Calculated properties

ordered Sc0.25In0.25Al0.5N in C2/m by r²SCAN (remark: without LO-TO splitting) -> top optical phonon 676 cm⁻¹
pseudocubic Si3P4 in P-43m, +0.75% equibiaxial strain in (110) by vdW-DF -> energy relative to the unstrained cell 1.034 meV/atom, mean in-plane stress, positive in tension 1.124 GPa
YAgAl in P-6m2 by HSEsol+SOC -> theoretical band gap 0.00 eV
VPd2Au in P4/mmm by r²SCAN -> energy of formation -0.21 eV per atom
Cu3AsSe4 in P-43m by GGA-PBEsol -> bulk modulus 73 GPa
HfTaNb in Imma, cell parameters taken from HfTaW by r²SCAN+SOC -> density of states within about 0.2 eV of the Fermi level 1.693 states/eV per atom
BiAlSe3 in R3m by vdW-DF3-opt1 -> theoretical band gap 0.70 eV
MgPd2Ag in Fm-3m by MVS -> density of states within about 0.2 eV of the Fermi level 0.198 states/eV per atom, mean Fermi velocity 9.848 10⁵ m/s
CaSn2 in P-3m1, uniaxially strained by +3% along [11-20] by r²SCAN -> volume 30.6 Å³ per atom
Ti3VC2Si2 in P3m1 by HSE -> density of states within about 0.2 eV of the Fermi level 0.447 states/eV per atom
KBC in P-6m2 by GGA-PBEsol -> energy of formation 0.20 eV per atom
Ba3B2Ti3O12 in P-62m, +1.6% equibiaxial strain in (0001) by GGA-PBEsol -> lowest optical phonon at the zone centre (negative if imaginary) 53.51 cm⁻¹, mean electronic relative permittivity 5.007, long-wavelength refractive index (mean over directions) 2.238, birefringence (extraordinary less ordinary index) 0.179
ScIn2N3 in P-3m1 by GGA-PBEsol -> volume 12.1 Å³ per atom
barium aluminum tantalate in Fm-3m by PET-OMAD-S (machine-learned potential) -> shear modulus (Hill average) 97.29 GPa, Young's modulus (Hill average) 244.8 GPa, elastic constant C11 260.2 GPa, elastic constant C12 122.6 GPa, elastic constant C44 122.8 GPa, highest zone-centre vibration of the computed cell 769.3 cm⁻¹
MoSiC2 in P3m1 by HSE -> theoretical band gap 0.00 eV
Rb4OBrI in I4mm, cell parameters taken from K4OBrI by r²SCAN+D3(BJ)-ATM (remark: doubtful) -> static permittivity 6.5
WSiC2 in R3m by GGA-PBEsol -> volume 11.5 Å³ per atom
lanthanum niobate in P2/c by r²SCAN -> mean distance from the La site to its 8 nearest neighbours 2.508 Å
ScYN2 in P4mm by GGA-PBEsol -> volume 12.8 Å³ per atom
Co2NbSi2 in I4/mmm, (100)-plane biaxial strain: +2.4%, cell clamped out of plane by SCAN -> theoretical band gap 0.00 eV
Sn4Ge3Pb3 in R3m by GGA-PBEsol -> energy of formation 0.16 eV per atom
Zr2ZnIn in Cmmm by r²SCAN -> density of states within about 0.2 eV of the Fermi level 0.689 states/eV per atom, mean Fermi velocity 3.625 10⁵ m/s, Drude plasma energy (mean over directions) 4.092 eV, resistivity times mean free path, ρλ (mean over directions) 14.03 10⁻¹⁶ Ω m²
Sr2Ca2Bi2S in I4/mmm, -4.5% uniaxial strain along [001], other dimensions held by MN12-SX -> theoretical band gap 1.30 eV
Ca2SrBr6 in P-62m by PET-MAD-S 1.6 (machine-learned potential) (remark: doubtful: the cell is unstable against strain in DFT) -> elastic constant C11 17.88 GPa, elastic constant C12 73.45 GPa, elastic constant C13 25.80 GPa, elastic constant C33 45.74 GPa, elastic constant C44 20.29 GPa
alpha-AgGaO2 in R-3m by r²SCAN -> mean lattice thermal conductivity at 300 K 23.77 W/(m K), lattice thermal conductivity across the c axis at 300 K 20.39 W/(m K), lattice thermal conductivity along the c axis at 300 K 30.53 W/(m K), mean lattice thermal conductivity at 300 K with a single isotope of each element 24.10 W/(m K)
Sn5Te in C2/m by HSE -> volume 27.3 Å³ per atom
lead hafnate in R3c by r²SCAN+rVV10 -> energy of formation -2.82 eV per atom
yttrium orthoaluminate in R-3c by PBEsol+U -> volume 10.0 Å³ per atom [experimental value: YAlO3 (P63/mmc): volume 12.34 Å³/atom (diffraction)]
Ta2AuMg in P4/mmm by HSE -> energy of formation 0.21 eV per atom
In2GaAsPSb in Cm, under +1.12% shear between [100] and [010] by HISS -> theoretical band gap 0.88 eV
La2Zn3Ge in Pmm2 by HSE -> density of states within about 0.2 eV of the Fermi level 0.685 states/eV per atom
Ba2TlTaO6 in Fm-3m by LAK -> energy of formation -2.73 eV per atom